| compound | symmetry | case | functional | average volume per atom [Å³ per atom] | expt. |
|---|---|---|---|---|---|
| chalcopyrite copper aluminum disulfide | - | - | r²SCAN | 18.4 | volume 18.38 Å³/atom (diffraction) |
| NbV2Ga | Fm-3m | - | r²SCAN | 15.2 | - |
| Rb2K2TiSiF12 | R-3m | - | r²SCAN | 16.0 | - |
| Sr2HfZn | P4/mmm | - | r²SCAN | 38.6 | - |
| Ca2CrH6 | Fm-3m | - | r²SCAN | 10.3 | - |
| SrV3NSe4 | Pmma | - | r²SCAN | 20.3 | - |
| In2NbO5 | Cc | - | r²SCAN | 13.7 | - |
| ScTiPt2 | P-1 | - | r²SCAN | 17.1 | - |
| NaZnAl2N3 | Pmn21 | - | r²SCAN | 11.8 | - |
| Sr4CaSi2 | Pnma | no spin | r²SCAN | 42.2 | - |
| Y2SbO5 | I4mm | - | r²SCAN+rVV10 | 14.5 | - |
| VCrNi2 | I-4m2 | - | r²SCAN | 11.8 | - |
| Mn3Sn | Pmmn | - | r²SCAN+rVV10 | 15.9 | Mn3Sn (P63/mmc): volume 15.77 Å³/atom (diffraction) |
| Cu2NiO3 | C2 | - | r²SCAN+U | 9.7 | - |
| SrTi3O4 | P21 | - | r²SCAN+U | 12.7 | - |
| Li4Y3InF16 | P-4 | - | r²SCAN | 11.7 | - |